First-principles data

PdNiPt$_{4}$Fe$_{6}$ [I4/mmm]; EAM (force field); VRH shear modulus G: 52.39 GPa; modulus of elasticity (Hill average): 143.2 GPa; ω$_{max}$(Γ) of the simulation cell: 247.9 cm-1; formation energy referenced to the P4/mmm phases of Fe$_{3}$Pt$_{2}$Pd and Fe$_{3}$Pt$_{2}$Ni: 8.541 meV/atom; ν$_{H}$: 0.366; polycrystalline longitudinal sound velocity: 4.218 km s⁻¹
Rb2CaCd2O4 [C2/m]; r2SCAN (remark: doubtful); hole conductivity effective mass (directional harmonic mean): 1.904 m0
Cu$_{2}$O$_{3}$ [Fdd2], lattice parameters set to Ag$_{2}$O$_{3}$ values; HSE06; theoretical electronic band gap: 1.2 eV
RuMo$_{2}$ [I4/mmm]; BEEF-vdW; E$_{f}$: 0.2 eV/atom
ZnIn$_{2}$GeN$_{4}$ [I-4]; LDA; V/N: 13 Å³/atom
GaPt$_{3}$Ti$_{2}$ [P4/mmm]; PBEsol (remark: without LO-TO splitting); top zone-centre optical mode: 248 cm-1
Al$_{2}$ZnSe$_{4}$ [P-42m], uniaxially strained by +0.75% along [110]; HSE06; theoretical electronic band gap: 3.0 eV [measured: Al2ZnSe4 (I-4): band gap 3.52 eV (at 13 K, by optical spectroscopy, on a single crystal)]
TiAgCuFr$_{2}$Te$_{4}$ [C222]; HSE06; theoretical lowest direct bandgap: 2.149 eV
Mg3PtGa3Ge2 [P-62m]; r²SCAN+rVV10; DOS within ~0.2 eV of E$_{F}$: 0.167 states/eV per atom
InLaF$_{6}$ [R-3]; HSE06; theoretical lowest direct bandgap: 8.389 eV
Cd$_{2}$Ca$_{3}$ [P-3m1]; LDA; theoretical electronic band gap: 0.0 eV
HfTe [I41md]; r2SCAN (remark: without LO-TO splitting); top zone-centre optical mode: 181 cm-1